Calculated properties

DFT (r2SCAN) predicts that triclinic SrPdB₂O₅ in P1 has an atomic volume of 12.3 Å³ per atom.
r2SCANh predicts that orthorhombic Ba₂ZrTiO₆ in Amm2 has a calculated smallest direct gap of 4.48 eV, a crystallographic density Dx of 6.05 g/cm3 and an E_compound − E_competing phases of 3 meV per atom.
DFT (r2SCAN) predicts that trigonal MnAg₁₁O₂ in P3̄m1 has an atomic volume of 15.8 Å³ per atom.
the learned potential PET-OMATPES, at its own relaxed structure and not DFT's predicts that Rb2Co3S2O10 in P-3m1 has an average atomic volume at the MLIP-relaxed geometry of 20.41 Å³ per atom, an E_form (relaxed and evaluated with an ML potential) of -1.472 eV atom⁻¹ and an energy above hull (E_hull) from relaxation with only a machine learning interatomic potential of 158 meV per atom.
r2SCAN+rVV10 predicts that Ir3SeBr7 in P3m1 has a formation energy per atom of -0.36 eV atom⁻¹.
DFT (r2SCAN) gives trigonal RaBa₂Sb₂ in P3̄m1 (species: Sb, start: crystal) (remark: the crystal is unstable) a decomposition energy for release of solid Sb of 2.35 eV per Sb atom.
r2SCAN+rVV10 predicts that rhombohedral Ho₅O₅Br₃Cl₂ in R3̄m has a crystallographic density Dx of 6.82 g/cm3 and an E_compound − E_competing phases of 11 meV per atom.
DFT (r2SCAN) predicts that hexagonal Nb₂GaN in P6₃/mmc has an atomic volume of 13.8 Å³ per atom.
DFT (r2SCAN) predicts that hexagonal LiMnB₄ in P6/mmm has a magnetization M of 0.00 Bohr magnetons per atom.
r2SCAN with spin-orbit coupling predicts that CsWTc2As3 in P21/m has a valence-band-edge spin splitting calculated with r²SCAN of 0.000 meV, a valence-band-edge Rashba constant calculated with r²SCAN of 0.00 eV Å, a CBM spin splitting (r2SCAN) of 0.000 meV, a r²SCAN conduction-band-edge Rashba constant of 0.00 eV Å and a valley splitting Δv of the valence band edge at the r²SCAN level of 0.000 meV.
DFT-PBE predicts that rhombohedral Ba₂NiTeO₆ in R3̄m has an atomic volume of 14.4 Å³ per atom. Measurements on it find a volume of 13.87 Å³/atom (diffraction).
DFT (r2SCAN) gives monoclinic MgB₂O₄ in Pc a crystallographic density Dx of 3.13 g/cm3 and an atomisation energy per atom of 6.33 eV atom⁻¹.
PBE+U gives orthorhombic CsCr₂F₆ in Imma a magnetization M of 0.78 Bohr magnetons per atom.
DFT (r2SCAN) gives rhombohedral Dy₃In₁₄Mo₄S₃₂ in R3m an atomic volume of 22.8 Å³ per atom.
DFT-PBE predicts that tetragonal Ce₂IrIn₈ in P4/mmm has a crystallographic density Dx of 8.44 g/cm3, an E_compound − E_competing phases of -1 meV per atom, an atomisation energy per atom of 3.54 eV atom⁻¹ and a Fermi-level density of states of 1.15 per eV per atom.
BEEF-vdW predicts that L12 TiNi3 in Pm-3m has a crystallographic density Dx of 7.79 g/cm3 and a Fermi-level density of states of 0.28 per eV per atom.
DFT (r2SCAN) gives K3Pd2F12 in P-4m2 a F₂ release energy of 0.66 eV per molecule and a relative mass loss Δm/m0 for the first F₂ release step of 3.4 %.
r2SCAN+rVV10 gives tetragonal Mn₂SbI in P4mm a max. atomic moment of 4.20 Bohr magnetons, a spontaneous magnetization of 0.00 T and a magnetic energy difference ΔE = E_other − EFM (lowest-energy other order) of -258.4 meV per magnetic atom.
DFT (r2SCAN) gives tetragonal NaRu₂P₂ in I4/mmm an atomic volume of 15.5 Å³ per atom.
DFT (r2SCAN) predicts that cubic V₂WOs in Fm3̄m has a calculated VBM–CBM gap of 0.00 eV.
DFT (r2SCAN) predicts that tetragonal AgB₅S₈ in P4̄2m has a formation energy per atom of -0.35 eV atom⁻¹.
DFT (r2SCAN) gives orthorhombic Na₂CuP in Cmcm an electronic part of the relative permittivity at the r²SCAN level of 8.79.
DFT (r2SCAN) predicts that C15 CaNi₂ in Fd3̄m (remark: the magnetic order is undecided) has a max. atomic moment of 0.25 Bohr magnetons, a spontaneous magnetization of 0.10 T, a modulus of the electron spin polarization P(EF) of 16 % and a magnetic energy difference ΔE = E_other − EFM (lowest-energy other order) of 3 meV per magnetic atom.
r2SCAN+U+rVV10 gives Mg5Ni2O6(OH)2 in I4/mmm an atomic volume of 8.7 Å³ per atom.
DFT (r2SCAN) predicts that triclinic AgPbVO₄ in P1̄ has a bulk modulus K of 17 GPa.
DFT (r2SCAN) gives hexagonal Ti₂Cd₇B₂ in P6̄m2 a G-modulus of 32 GPa and a Young's modulus of 81 GPa.
r2SCAN+U predicts that orthorhombic Sr₂Fe₂O₅ in Pmmm has an atomic volume of 12.9 Å³ per atom. In the lab, Sr2Fe2O5 (Ima2) shows a volume of 13.57 Å³/atom (diffraction).
hybrid DFT (HSE06) gives orthorhombic Na₃YCu₂Se₄ in Pmma a calculated smallest direct gap of 1.65 eV and a crystallographic density Dx of 4.65 g/cm3.
DFT (r2SCAN) gives orthorhombic TiNiBe in Pnma (treated as non-magnetic) a calculated VBM–CBM gap of 0.00 eV.
r2SCAN+U predicts that CoV2O5F2 in C2/m has a formation energy per atom of -2.26 eV atom⁻¹.
DFT (r2SCAN) gives Ag2AuIn5Bi in P3m1 a G-modulus of 13 GPa and a Young's modulus of 37 GPa.
r2SCAN+rVV10 predicts that tetragonal RaSr₂SeBr₄ in I4/mcm has a calculated VBM–CBM gap of 3.36 eV.